First-principles data

Task: estimate the DFT-r2SCAN result for Sn₂S₃Se (Imm2, No. 44) (-1.2% uniaxial deformation along [100]) (remark: doubtful).
Answer: hole mass (harmonic mean over directions) 0.571 m_e

Task: estimate the DFT-PBE result for RhRuZn₂ (Fm3̄m, No. 225) (remark: without LO-TO splitting).
Answer: top optical phonon 224 cm-1

Task: estimate the DFT (LDA) result for YAlPAs (R3m).
Answer: energy of formation -0.6 eV/atom

Q: What does DFT-PBEsol give for SnGe₃ (R3m, No. 160) (-1% equibiaxial strain in (0001))?
A: The energy relative to the unstrained cell is 2.344 meV/atom and the mean in-plane stress, positive in tension is -1.386 GPa.

Q: What does DFT-r2SCAN give for Ga3Al2N2As3 (R3m) (-2.25% uniaxial strain along [0001])?
A: The density of states within about 0.2 eV of the Fermi level is 0.069 states/eV per atom.

Task: estimate the PET-OMAD-S (machine-learned potential) result for BaPb₃ (R3̄m, No. 166) (-0.75% equibiaxial strain in (0001)).
Answer: energy relative to the unstrained cell 0.616 meV/atom and mean in-plane stress, positive in tension -0.412 GPa

Q: What does DFT-r2SCAN give for WMoS₃Se (P3m1, No. 156) (-4.5% axial strain along [0001] at fixed cross-section)?
A: The calculated band gap is 0.5 eV.

Task: estimate the DFT-PBE result for NaLiSi₂ (Imm2, No. 44) (at p = 1.5 GPa).
Answer: lattice constant a 4.475 Å, lattice constant b 6.893 Å, lattice constant c 6.269 Å, density 1.479 g/cm³, mean distance to the nearest neighbour 2.494 Å and shortest distance from Na to its first shell of neighbours 2.812 Å

Task: estimate the PBEsol+SOC result for a two-dimensional crystal of InGaS₂ (biaxially strained in plane by +1.5%) (remark: doubtful).
Answer: electron affinity 4.7 eV

Task: estimate the PBE+U result for Y₂MnVO₆ (P2₁/c, No. 14).
Answer: lattice constant a 5.353 Å, lattice constant b 5.799 Å, lattice constant c 9.198 Å and β of the conventional cell 125.1 °

Task: estimate the DFT-PBEsol result for CdZnO₂ (Cm, No. 8) (+3.38% [010]/[100] shear strain).
Answer: energy relative to the unstrained cell 1.025 meV/atom and shear stress 0.749 GPa

Q: What does DFT (LDA) give for CdI2-type MgBr2 (P-3m1)?
A: The bulk modulus is 25 GPa.

Task: estimate the MACE-MPA-0 (machine-learned potential) result for CoCuAl2 (P4/mmm).
Answer: shear modulus (Hill average) 71.46 GPa, Young's modulus (Hill average) 186.8 GPa, elastic constant C11 287.0 GPa, elastic constant C12 67.65 GPa, elastic constant C13 133.3 GPa and elastic constant C33 208.8 GPa

Q: What does DFT-PBEsol give for Mg3Cd3S5Se (P3m1)?
A: The density is 4.715 g/cm³, the mean distance to the nearest neighbour is 2.649 Å, the lattice constant a is 3.777 Å, the lattice constant c is 18.51 Å and the mean distance from the Cd site to its 6 nearest neighbours is 2.709 Å.

Q: What does PW91 give for LiMg₂Ag (Fm3̄m, No. 225) (+0.75% uniaxial deformation along [111])?
A: The density of states within about 0.2 eV of the Fermi level is 0.345 states/eV per atom, the mean Fermi velocity is 10.30 10⁵ m/s, the energy relative to the unstrained cell is 0.281 meV/atom and the uniaxial stress, positive in tension is 0.682 GPa.

Q: What does DFT-PBEsol give for MoCrGe₂S₂ (P2/m, No. 10) (+1.5% equibiaxial strain in (001))?
A: The net moment is 0.0 μB/atom.

Q: What does HSE03 give for cubic LaAlO3 (Pm-3m) (+2% biaxial strain in the (111) plane)?
A: The calculated smallest direct gap is 4.559 eV.
In the lab, unstrained LaAlO3 (R-3c) shows a band gap of 5.6 eV (single crystal, optical measurement).

Task: estimate the DFT (LDA) result for Ti₄C₃ (R3̄m, No. 166) (+1.5% equibiaxial strain in (101̄0)).
Answer: density of states within about 0.2 eV of the Fermi level 0.745 states/eV per atom

Task: estimate the DFT-PBEsol result for a two-dimensional crystal of InCl₃.
Answer: mean electron mass 0.75 m_e

Q: What does PBE+D3(BJ) give for TaWSSe₃ (P3m1, No. 156) (+1.5% equibiaxial strain in (0001))?
A: The density of states within about 0.2 eV of the Fermi level is 0.435 states/eV per atom, the energy relative to the unstrained cell is 5.973 meV/atom and the mean in-plane stress, positive in tension is 3.348 GPa.

Q: What does PET-OMat-S (machine-learned potential) give for Cd₈S₃Te₅ (P3m1, No. 156) (+2% uniaxial deformation along [0001])?
A: The energy relative to the unstrained cell is 2.122 meV/atom and the uniaxial stress, positive in tension is 1.058 GPa.

Task: estimate the DFT-PBE result for CoNiGe₂ (Pmc2₁, No. 26) (+1.5% equibiaxial strain in (100)).
Answer: density of states within about 0.2 eV of the Fermi level 0.414 states/eV per atom, energy relative to the unstrained cell 2.105 meV/atom and mean in-plane stress, positive in tension 1.453 GPa

Q: What does DFT-PBEsol give for Y₅Al₃N₈ (C2/m, No. 12) (remark: doubtful: this method may have relaxed the cell to another structure than the given one)?
A: The mean electron mass is 0.28 m_e.

Q: What does HSE06@PBE give for a two-dimensional crystal of MoSeTe (biaxially strained in plane by +2.4%)?
A: The electron affinity is 3.8 eV.